Calculations on trigonal ordered In0.5Ga0.5N (space group P3m1) (at 6 GPa) with B1WC yield a V/N of 12.8 Å³/atom.

With MACE-MPA-0 (machine-learned potential), we obtain for orthorhombic lead antimonate (space group Imma) a V/N of 14.5 Å³/atom. Experiment gives Pb2Sb2O7 (Fd-3m) a volume of 12.78 Å³/atom (diffraction).

Calculations on hexagonal Fe3GaSi2 (space group P6/mmm) (under biaxial strain of -0.8% in the (0001) plane) with DFT-HSE06 yield a V/N of 13.9 Å³/atom.

With DFT-r2SCAN, we obtain for tetragonal Ga2Hf5Ru4Sc (space group I4/mmm) a V/N of 17.2 Å³/atom.

Calculations on tetragonal Ga2SeSi (space group I-42d) (under biaxial strain of -1% in the (100) plane) with DFT (LDA) yield a V/N of 22.4 Å³/atom.

With DFT-HSE06, we obtain for cubic GeNiPdZr (space group F-43m) a V/N of 15.2 Å³/atom.

Calculations on rutile iridium oxide with revTPSS yield a V/N of 10.8 Å³/atom. As measured, it has a volume of 10.68 Å³/atom (diffraction).

Calculations on tetragonal molybdenum diselenide (space group P42/mnm) with WC yield a V/N of 20.9 Å³/atom.

With DFT-PBEsol, we obtain for cubic AgCaLaMg (space group F-43m) a V/N of 27.3 Å³/atom.

With DFT-r2SCAN, we obtain for tetragonal ordered Sc0.875Al0.125N (space group P4/mmm) a V/N of 11.1 Å³/atom.

Calculations on orthorhombic AuMo (space group Cmme) with PET-OMAD-S (machine-learned potential) yield a V/N of 16.1 Å³/atom.

With DFT-r2SCAN, we obtain for tetragonal IrNb2Rh (space group P4/mmm) a V/N of 15.7 Å³/atom.